DFT results

[r2SCAN+rVV10] Be2SnSiP4 (Pmn21): net magnetic moment μ = 0.0 Bohr magnetons per atom
[r2SCAN meta-GGA] (111)-oriented La2Ti3O9 surface (I23): surface energy γ = 0.9 J/m²
[r2SCAN meta-GGA] Fe6Al2C (Fm-3m), (111) surface: electron work function = 4.7 eV
[r2SCAN meta-GGA] Ti3WC4 (C2/m): B0 = 296 GPa
[r2SCAN meta-GGA] BaNb2O4 (P2_12_12_1): atomic volume = 14 Å³/atom
[r2SCAN meta-GGA] EuP5O14 (P21/c): atomic volume = 13 Å³/atom
[r2SCAN+U] TlAl7Cr7GeSb8O48 (C2) (remark: the magnetic order is undecided): net magnetic moment μ = 0.2 Bohr magnetons per atom
[r2SCAN+U] pyrophanite (MnTiO3) (R-3): B0 = 176 GPa [observed: bulk modulus = 170 GPa]
[r2SCAN+U] ordered Hf0.2Ti0.8O2 (P-42_1m): net magnetic moment μ = 0.0 Bohr magnetons per atom
[PET-MAD, on structures that it relaxed and DFT didn't] (100)-oriented Mn2GeO6 surface (Cmmm) (remark: on (100), nearest to Mn and O): MLIP activation barrier Ea for dissociation of adsorbed H2O at MLIP-optimized geometries = 0.50 eV, transition-state energy for H2O dissociation (MLIP energies and geometries) = -0.80 eV, machine-learned force field (MLFF) energy of side-by-side H2O dissociation products at MLFF-optimized geometries = -1.04 eV
[r2SCAN meta-GGA] La3Sc2Ga3O12 (Ia-3d): area-averaged γ of the equilibrium crystal shape (ECS) = 1.44 J/m², flatness of the Wulff construction = 1, Wulff shape elongation = 1, equilibrium morphology sphericity = 0.95, 5 nm particle formation energy = -3.074 eV/atom
[HSE06 hybrid DFT] K4Zn3H2F8 (I4/mmm): theoretical Eg^dir = 6.27 eV
[r2SCAN meta-GGA] Co3Pd (R-3m): B0 = 198 GPa
[r2SCAN+rVV10] Ac2CoSi (P-3m1): atomic volume = 29 Å³/atom
[r2SCAN meta-GGA] PtGe2O6 (P2_1/c): G = 128 GPa, Young's modulus E = 326 GPa
[HSE06 hybrid DFT] CsBiO2 (R-3): theoretical Eg^dir = 3.35 eV
[a learned potential, on slabs that it relaxed and DFT didn't] CaCu3O4 (Pm-3n): weighted surface energy ⟨γ⟩ from the Wulff construction (slabs optimised with an ML potential, not with DFT) = 1.38 J/m², area fraction of the dominant facet family in the Wulff shape (MLIP-relaxed slabs, no DFT relaxation) = 95 %, Wulff shape flatness (MLIP-relaxed slabs, no DFT relaxation) = 1, equilibrium crystal shape (ECS) elongation from MLFF-relaxed slabs without DFT relaxation = 1, sphericity of the equilibrium crystal shape from slabs relaxed with a machine-learning potential rather than DFT = 0.95
[RPBE] Ni4Zn3Te (P4/nmm), (001) surface, slab: large: RPBE adsorption energy of H = 0.13 eV, energy of adsorption of OOH (GGA-RPBE) = 4.55 eV, RPBE adsorption energy of H relative to that of OOH = -4.42 eV
[r2SCAN meta-GGA] UTaC2 (P6_3/mmc): G = 168 GPa, Young's modulus E = 407 GPa
[HSE06 hybrid DFT] LuAgS2 (P3m1): atomic volume = 23 Å³/atom
[r2SCAN+rVV10] (010)-oriented PbHfO4 surface (Cmmm): surface energy γ = 1.1 J/m²
[r2SCAN+rVV10] (110)-oriented BiScSnO6 surface (P4_2nm): semilocal IP = 7.92 eV, electron affinity χ from a semilocal functional = 6.58 eV
[r2SCAN+rVV10, without spin-orbit coupling, averaged at 300 K, over all directions] Mg3In2AlP3Se3 (Pmn2_1): mean hole effective mass mh* = 0.51 m0
[r2SCAN+rVV10] Cs3Bi2Ta3O12 (C2/m): B0 = 50 GPa